| Compound | Symmetry | Case | Functional | Remark | Result | lab value |
|---|---|---|---|---|---|---|
| intermetallic MgIn2 | C2/m, #12 | (010) surface, 4.3 Å slab | PBEsol | - | surface formation energy 0.70 J/m² | - |
| YCl (yttrium chloride) | - | free-standing 2D crystal | HSE06 | - | calculated band gap Eg 0.00 eV | - |
| intermetallic TiAg | C2/m, #12 | - | PBE | - | density of electronic states g(E) within roughly 0.4 eV on either side of the Fermi level 1.073 states/eV per atom; direction-averaged Drude plasma frequency 3.713 eV; direction-averaged ρλ 11.74 10⁻¹⁶ Ω m²; mixing energy relative to Ti and Ag in the P63/mmc structure 77.41 meV atom⁻¹ | - |
| intermetallic CoNiAl2 | P4/mmm, #123 | (110) surface, 4.0 Å slab | PBEsol | - | work function φ 4.82 eV | - |
| rhombohedral GeSe | - | - | PBEsol | - | C44 43.00 GPa; polycrystalline Poisson's ratio ν (Hill average) 0.231; vL (polycrystal) 4.102 km/s; S-wave velocity of the polycrystalline material 2.427 km/s; elastic-constant Debye temperature TD 286.6 K | - |
| InS | R3m | neutral F interstitial, 28-atom cell | LDA | - | calculated widest band gap in the vicinity of the Fermi level 0.526 eV; calculated ε(lowest unoccupied) − ε(highest occupied) 0.000 eV | undoped InS (β, orthorhombic, Pnnm): band gap = 2.07 eV (indirect) |
| WS2 (tungsten sulfide) | - | In atom occupying a W lattice site in a sheet, 1/12 substitution | LDA | - | calculated widest band gap in the vicinity of the Fermi level 0.797 eV; calculated ε(lowest unoccupied) − ε(highest occupied) 0.000 eV | - |
| HfNiGeSi | P21/m | (010) surface, 3.7 Å film | LDA | doubtful: it includes the strain energy of another functional's geometry | surface formation energy 2.00 J/m² | - |
| B2 RhMg | - | neutral B interstitial defect, 32-atom simulation cell, Mg-rich chemical potentials | LDA | doubtful: it includes the strain energy of another functional's geometry | defect formation energy -0.47 eV | - |
| ordered Ge0.5Si0.5O2 | C222_1, #20 | neutral vacant Si site, vs. pure elements, 24 atoms/cell | PBE | - | defect formation energy 14.37 eV | - |
| InBTeF4 | F-43m, #216 | - | PBE | - | ΔEf -1.94 eV per atom | - |
| intermetallic CoAuCu2Sn4 | P3m1, #156 | - | PBE | - | a-axis length 4.133 Å; cell length c 10.62 Å | - |
| intermetallic Ta2NbMoCo12 | Imm2, #44 | - | PBE | - | mass per unit volume 11.03 g cm⁻³; average nearest-neighbor distance 2.480 Å; a-axis length 5.146 Å; b-axis lattice constant 8.255 Å; cell length c 8.914 Å; average distance between Nb and its 12 nearest neighbours 2.589 Å | - |
| YAlO3 (yttrium aluminum oxide) | R32, #155 | Mg atom occupying an Al lattice site, 1/8 substitution | r2SCAN+D3(BJ)-ATM | - | net μ_spin per cell 1 Bohr magnetons; largest local magnetic moment (spin contribution) 0.097 Bohr magnetons | - |
| CaCu2Si2 (calcium copper silicide) | I4/mmm, #139 | Ge atom occupying a Si lattice site, 25% Ge substitution | PBE | doubtful | change in average atomic volume 2.026 % | - |
| intermetallic BaHgPb | C2/m, #12 | (001) surface, 12.2 Å slab | PBEsol | - | work function φ 2.84 eV | - |
| Ga2InAl5Te3Se5 | Pm, #6 | - | MACE-MPA-0+D3(BJ) (machine-learned potential) | - | VRH shear modulus G 16.27 GPa; modulus of elasticity (Hill average) 40.98 GPa; highest Γ-point phonon frequency of the simulation cell 397.4 cm⁻¹; mixing energy relative to In6Ga2Te3Se5 and Al6Ga2Te3Se5 in the Pm structure 0.490 meV atom⁻¹; polycrystalline Poisson's ratio ν (Hill average) 0.259 | - |
| Zr2TiN3 (zirconium titanium nitride) | I4/mmm, #139 | (001) surface, 6.8 Å slab | PBEsol | doubtful: it includes the strain energy of another functional's geometry | surface formation energy 1.38 J/m² | - |
| Cs2SiCl3F3 | Fmm2, #42 | - | PBEsol | - | conduction-band effective mass 0.57 m_0 | - |
| BaCaGa4P4 (barium calcium gallium phosphide) | P-3m1, #164 | (11-20) surface, 3.9 Å slab | MACE-MPA-0 (machine-learned potential) | - | surface formation energy 0.53 J/m² | - |
| LaCuOS | P-6m2 | (11-20) surface, 4.0 Å film | HSE06 | - | calculated smallest direct gap 3.236 eV | bulk LaCuOS (ZrCuSiAs type, P4/nmm): band gap = 3.1 eV (direct) |
| beta-Li3Sb | - | (110) surface, 9.2 Å slab | PBE | - | conduction band minimum below the vacuum level 2.85 eV | Li3Sb (hexagonal, P63/mmc): electron affinity = 2.9 eV (n-type photocathode) |
| ordered Sn0.5Ge0.25Si0.25 | P3m1, #156 | - | r2SCAN+D3(BJ) | - | ΔEf 0.14 eV per atom | - |
| SnGeSiN4 | Pm, #6 | - | PBE | - | a-axis length 8.049 Å; b-axis lattice constant 3.151 Å; cell length c 8.161 Å | - |
| Cd3F2Br4 | I4/mmm, #139 | (100) surface, 7.9 Å slab | PBEsol | - | average nearest-neighbor distance 2.412 Å; geometric slab thickness excluding atomic radii 8.217 Å; shortest interatomic distance 2.084 Å | - |
| ordered Sc0.8In0.2N | I4/m, #87 | Al atom occupying an In lattice site, 1/4 substitution | HSE03 | - | calculated widest band gap in the vicinity of the Fermi level 1.639 eV; calculated ε(lowest unoccupied) − ε(highest occupied) 1.639 eV | - |
| Na2IrO3 (sodium iridium oxide) | C2/m, #12 | neutral vacant Na site (site 3 of 3), vs. pure elements, 36 atoms/cell | MACE-MPA-0 (machine-learned potential) | - | defect formation energy 1.90 eV | - |
| rocksalt BiHo | - | - | r2SCAN | - | density of electronic states g(E) within roughly 0.2 eV on either side of the Fermi level 0.652 states/eV per atom; Fermi-surface average of vF 1.112 10⁵ m/s; spin polarization ratio near the Fermi energy -74.92 %; largest local magnetic moment (spin contribution) 3.796 Bohr magnetons | ordered moment = 10.3 μB (for Ho, give or take 0.6, at a low temperature, by neutron diffraction, on a single crystal) |
| GeSi5 | Imm2 | (100) surface, 7.8 Å film, hydrogen-capped | r2SCAN | - | γ (relative to bulk and molecular H2) 0.173 J/m² | - |
| Hf2TiC3 (hafnium titanium carbide) | Immm, #71 | (001) surface, 19.1 Å slab | PW91 | doubtful: it includes the strain energy of another functional's geometry | surface formation energy 3.51 J/m² | - |
| intermetallic TaNb2Ru9 | P4/mmm, #123 | neutral Ta antisite on the Nb site, vs. pure elements, 24 atoms/cell | revPBE | doubtful: it includes the strain energy of another functional's geometry | defect formation energy -0.21 eV | - |
| SrVN2 (strontium vanadium nitride) | P2_1/c, #14 | (010) surface, 7.3 Å slab | SevenNet-l3i5 (machine-learned potential) | - | surface formation energy 0.90 J/m² | - |